With r²SCANh, we obtain for La3AuMo6O24 in P1 a theoretical direct gap E_g^dir of 2.87 eV, a theoretical E_g (with SOC) of 2.89 eV, a density of 5.04 g/cc and a formation energy with respect to competing phases of 46 meV/atom.

With HSE06 hybrid DFT, we obtain for divanadium pentoxide (V2O5) in P4/nmm, #129 a theoretical direct gap E_g^dir of 2.33 eV, a density of 3.08 g/cc and a formation energy with respect to competing phases of -39 meV/atom. When V2O5 (Pmmn) is measured, the smallest direct gap is 2.3 eV (powder, diffuse reflectance). When V2O5 (shcherbinaite, Pmmn) is measured, the density is 3.36 g/cm³ (synthetic).

Calculations on O24 P12 W1 in P-1, #2 with HSE06 hybrid DFT yield a theoretical direct gap E_g^dir of 4.41 eV and a theoretical E_g (with SOC) of 4.28 eV.

With r²SCAN+rVV10, we obtain for Bi1 In1 Se3 in R3m, #160 a theoretical direct gap E_g^dir of 1.32 eV.

Calculations on α-gadolinium(III) sulfide with HSE06 hybrid DFT yield a theoretical direct gap E_g^dir of 1.35 eV and a density of 6.14 g/cc. In the lab, Gd2S3 (Pnma) shows a density of 6.19 g/cm³ (orthorhombic).

Calculations on Cd1 Hg2 Se2 Te1 in Cmc2_1, #36 with HSE06 hybrid DFT yield a theoretical direct gap E_g^dir of 0.45 eV.

Calculations on Ag1 Ba1 Ca1 I1 O6 in Pc, #7 with HSE06 hybrid DFT yield a theoretical direct gap E_g^dir of 2.71 eV, a theoretical E_g (with SOC) of 2.69 eV, a density of 5.75 g/cc and a formation energy with respect to competing phases of 40 meV/atom.

With HSE06 hybrid DFT, we obtain for Cu1 Te4 Th1 Y1 in P2/m, #10 a theoretical direct gap E_g^dir of 1.47 eV and a theoretical E_g (with SOC) of 1.18 eV.

With HSE06 hybrid DFT, we obtain for Hf3 O10 Se2 Zr3 in Pc, #7 a theoretical direct gap E_g^dir of 2.39 eV.

With r2SCAN meta-GGA, we obtain for CoReN2 in P-6 a theoretical direct gap E_g^dir of 0.41 eV.

With HSE06 hybrid DFT, we obtain for Fe1 Mn1 Si1 Ta1 in F-43m, #216 a theoretical direct gap E_g^dir of 1.74 eV and a theoretical E_g (with SOC) of 1.20 eV.

Calculations on In1 Rh3 S3 Te2 in P2_12_12_1, #19 with HSE06 hybrid DFT yield a theoretical direct gap E_g^dir of 0.83 eV.

With HSE06 hybrid DFT, we obtain for Ba1 N2 Si1 in R3, #146 a theoretical direct gap E_g^dir of 2.10 eV. Measurements on Ba1 N2 Si1 (Cmce) find an optical gap of 4.1 eV (roughly, at an unstated temperature).

Calculations on Hf2 Mg1 N2 Se2 in R-3m, #166 with HSE06 hybrid DFT yield a theoretical direct gap E_g^dir of 3.29 eV.

Calculations on Al1 O6 Y3 in R-3, #148 with HSE06 hybrid DFT yield a theoretical direct gap E_g^dir of 6.37 eV.

With HSE06 hybrid DFT, we obtain for As1 Li1 S4 Zn1 in I-4, #82 a theoretical direct gap E_g^dir of 3.41 eV and a theoretical E_g (with SOC) of 3.12 eV.